C24H8 (Cmc21): calculated and measured properties

Volume
- calculated, r2SCAN+rVV10: 12.36 Å³/atom
- expt.: 12.82 Å³/atom (156 K, diffraction)